First-principles data

With PBE+D3, we obtain for the SrAl₂Si₂ (112̄0) surface in P3̄m1, no. 164 (12.5 Å film) (remark: doubtful: the gap is so narrow that the bands may be crossed or inverted) a calculated minimum vertical band gap of 0.724 eV.
When BP (F-43m) is measured, the smallest direct gap is 4.25 eV (film, photo- and electroreflectance). With PBE, we obtain for the wurtzite boron monophosphide (112̄0) surface (11.2 Å film) a calculated minimum vertical band gap of 1.598 eV.
With HSE06@PBE, we obtain for an ultrathin sheet of BiSbSeTe₂ in C2/m, no. 12 (1 layer) a calculated minimum vertical band gap of 1.456 eV.
Experiment gives In3Al2P5 (alloy, P63mc) a band gap of 2.23 eV (nanostructure, 300 K, photoluminescence). Calculations on the In₃Al₂P₅ (112̄0) surface in R3m, no. 160 (4.1 Å film) with PBE yield a calculated minimum vertical band gap of 2.113 eV.
With SCAN, we obtain for In₄GaP₄As in Cm, no. 8 a calculated minimum vertical band gap of 0.801 eV.
As measured, bulk PbS0.5Se0.5 (alloy, Fm-3m) has a band gap of 0.33 eV (300 K). Calculations on the (110) surface of Pb2SSe in P4/mmm (12.0 Å film) with LAK yield a calculated minimum vertical band gap of 1.547 eV.
With HSEsol, we obtain for the Na₄MgTe₂Cl₂ (100) surface in I4/mmm, no. 139 (5.9 Å film) a calculated minimum vertical band gap of 2.951 eV.
Measurements on bulk MoSe2 (P63/mmc) find a smallest direct gap of 1.47 eV (single crystal, optical absorption). Calculations on an ultrathin sheet of 3R-molybdenum(IV) selenide (3 layers) with HSE06@PBE yield a calculated minimum vertical band gap of 2.015 eV.
In the lab, bulk CaMgSi (Pnma) shows a band gap of 0.26 eV (photoemission). Calculations on the calcium magnesium silicide (001) surface in Pnma, no. 62 (4.1 Å film) with HSE06 yield a calculated minimum vertical band gap of 0.761 eV.
Calculations on Ba₂HF₃ in R3m, no. 160 with PBE+D3(BJ) yield a calculated minimum vertical band gap of 4.521 eV.
Measurements on MgSiAs2 (I-42d) find an optical gap of 1.83 eV (at an unstated temperature). With HSEsol, we obtain for chalcopyrite MgSiAs2 in I-42d a calculated minimum vertical band gap of 1.716 eV.
Calculations on AgBiAsCl in R3m with HSE06@PBE yield a calculated minimum vertical band gap of 1.472 eV.
Experiment gives bulk BaS (NaCl type, Fm-3m) a smallest direct gap of 3.94 eV (single crystal, 2 K, direct gap at X point). Calculations on the (110) surface of rock-salt BaS in Fm-3m (13.7 Å film) with revPBE yield a calculated minimum vertical band gap of 2.153 eV.
When NaSbO3 (R-3) is measured, the band gap is 3.6 eV (ilmenite). With PBEsol, we obtain for ilmenite sodium metaantimonate in R3̄, no. 148 a calculated minimum vertical band gap of 2.922 eV.
Calculations on ScIn₂Cu₃O₆ in C2/m, no. 12 with PW91 yield a calculated minimum vertical band gap of 1.162 eV.
Calculations on the alpha-lithia (111) surface (7.9 Å film) with HSE06@PBE yield a calculated minimum vertical band gap of 4.291 eV.